Computed values

[GFN1-xTB (tight binding)] Al1 Ga1 In2 N4 [Cm], under uniaxial strain of +0.75% in the [100] direction: strain energy per atom = 0.320 meV/atom, uniaxial tensile stress (negative in compression) = 0.882 GPa
[DFT (PBE)] Be2 S1 Se1 Te2 Zn2 [P3m1]: calculated band gap = 1.06 eV
[MS2] Cd2 Hg2 S3 Se1 [Pmm2] (remark: doubtful: it includes the strain energy of another functional's geometry): ΔH_f = -0.35 eV per atom
[DFT (r2SCAN)] Bi1 Cd1 O6 V1 [P-1]: hole effective mass m_h* harmonically averaged over directions = 1.548 m_0
[DFT (PBEsol)] Mg1 Mn6 Sn6 [P6/mmm]: net spin moment = 1.02 Bohr magnetons per atom
[DFT (LDA)] VSiC2 [P3m1]: volume = 10.6 A^3/atom
[DFT (PBEsol)] Fe1 Mn1 Ni9 Pt1 [Amm2], +2.4% (001) biaxial strain: unit cell dimension a = 3.611 Å, b lattice parameter = 5.127 Å, c-axis lattice parameter = 14.80 Å, density = 10.11 g/cm3, avg. NN distance r_NN = 2.431 Å, shortest center-to-vertex distance in the Pt coordination polyhedron = 2.505 Å
[B3LYP] ordered ZnSe0.5Te0.5 [R3m]: calculated band gap = 1.72 eV [measured: ZnSe0.5Te0.5 (alloy, F-43m): band gap = 2.3 eV]
[PBE+D3(BJ)] Bi1 Sb1 Se1 Te2 [C2/m]: unit cell dimension a = 19.85 Å, b lattice parameter = 4.242 Å, c-axis lattice parameter = 7.360 Å, density = 7.180 g/cm3, avg. NN distance r_NN = 3.003 Å, angle β between the conventional lattice vectors a and c = 97.04 degrees
[SevenNet-0+D3(BJ) (machine-learned potential)] Ge1 Mg4 N8 Si3 [P1]: ΔH_f = -1.20 eV per atom
[DFT (PBEsol)] Au3 Cs1 Se2 [P-3m1], cell parameters taken from CsAu3S2: CBM effective mass = 0.32 m_0
[DFT (r2SCAN)] As3 B4 In4 Sb5 [Pmm2], under uniaxial strain of -0.75% in the [100] direction: distance from antimony to the furthest atom in its first coordination sphere = 2.360 Å, mean transverse normal strain = 0.226 %
[DFT (PBE)] ordered Cd0.5Hg0.5S [R3m], +2.4% (0001) biaxial strain: volume = 27.3 A^3/atom
[rigid-ion Morse (force field)] O8 Si1 Sn1 Ti2 [Pmmm], external pressure of 8 GPa: volume = 10.0 A^3/atom
[DFT (PBE)] ordered Sn0.5Si0.5O2 [Pmmm], external pressure of 10 GPa: CBM effective mass = 0.27 m_0
[PET-MAD-S 1.6 (machine-learned potential)] La8 Te1 [P-62m], strained +3% in shear between [11-20] and [1-100]: strain energy per atom = -0.732 meV/atom, shearing stress = 0.383 GPa
[PET-OMAD-S (machine-learned potential)] hexagonal BaBr2 [P-62m]: arithmetic mean of the Voigt and Reuss shear moduli = 12.02 GPa, Hill-averaged Young's modulus = 31.91 GPa, C11 = 47.70 GPa, C12 = 27.38 GPa, C13 = 21.93 GPa, C33 = 41.73 GPa
[DFT (PBE)] Co4 Ru1 [I4/mmm], external pressure of 3 GPa: unit cell dimension a = 2.547 Å, c-axis lattice parameter = 17.45 Å, density = 9.883 g/cm3, avg. NN distance r_NN = 2.479 Å, avg. NN distance at the Co site (12 neighbors) = 2.510 Å
[PET-OMAD-S+D3(BJ) (machine-learned potential)] Lu1 O8 V2 Y1 [I-4m2], +1% (001) biaxial strain: strain energy per atom = 1.815 meV/atom, half-trace of the in-plane stress tensor (compression negative) = 2.279 GPa
[DFT (r2SCAN)] natisite-type Li2TiSiO5, +0.75% (001) biaxial strain: volume = 10.1 A^3/atom
[PBE+D3(BJ)] Al2 Br1 Cl1 Se2 [Pmm2]: calculated band gap = 1.22 eV
[PBE+D3(BJ)] WRe2SnTe8 [Pm], at 4 GPa: distance from tin to the furthest atom in its first coordination sphere = 3.349 Å, ΔV/V = -7.496 %
[LAK] C1 S2 Sn2 [I4/mmm] (remark: doubtful: it includes the strain energy of another functional's geometry): ΔH_f = 0.69 eV per atom
[DFT (r2SCAN)] Co1 Se1 [P63/mmc]: volume = 14.4 A^3/atom [measured: volume = 15.12 Å³/atom (diffraction)]
[B3PW91] SiSn [P63mc]: calculated band gap = 1.22 eV
[r²SCAN+D3(BJ)] ordered Sn1.5Ge0.5C [I-4m2], under uniaxial strain of -0.75% in the [110] direction: density of electronic states g(E) within roughly 0.2 eV on either side of the Fermi level = 0.079 states/eV per atom
[PBE0] Ca1 O3 Ti1 [Pm-3m], cell parameters taken from CaSnO3: calculated band gap = 3.79 eV [measured: unstrained Ca1 O3 Ti1 (orthorhombic perovskite, Pnma): band gap = 3.46 eV]
[DFT (r2SCAN)] Mo1 Re1 S2 Se2, 2D slab: density of electronic states g(E) within roughly 0.2 eV on either side of the Fermi level = 0.451 states/eV per atom
[PBE+D3(BJ)] MoReTe4 [Cm]: volume = 24.2 A^3/atom
[DFT (LDA)] PtNi6 [C2/m], no spin: volume = 10.8 A^3/atom
[DFT (PBE)] Fe1 La2 Mo1 Si2 [P-4m2]: volume = 21.3 A^3/atom
[DFT (PBE)] As1 Ga1 In3 P3 [Pm]: volume = 25.8 A^3/atom